Calculated properties

1. PtSnTe (Pca21): r2SCAN+rVV10 shear modulus 62 GPa, E-modulus 157 GPa
2. brucite Mg(OH)2 (P-3m1): r2SCAN+rVV10 shear modulus 46 GPa, E-modulus 109 GPa [observed: shear modulus 35.8 GPa (Brillouin elastic constants)]
3. RuIr3In4 (Im-3m): r2SCAN+rVV10 shear modulus 84 GPa, E-modulus 222 GPa
4. ZnLa2GeC6 (P-6m2): PBEsol shear modulus 80 GPa, E-modulus 201 GPa
5. BeSc2TiO6 (Pnma): r2SCAN shear modulus 97 GPa, E-modulus 249 GPa
6. Sn2Mg2AsP3 (C2): r2SCAN+rVV10 shear modulus 28 GPa, E-modulus 73 GPa
7. K2CuZnSb2 (P-6m2): r2SCAN+rVV10 shear modulus 17 GPa, E-modulus 44 GPa
8. Be3P2 (P-42_1m): r2SCAN+rVV10 shear modulus 75 GPa, E-modulus 180 GPa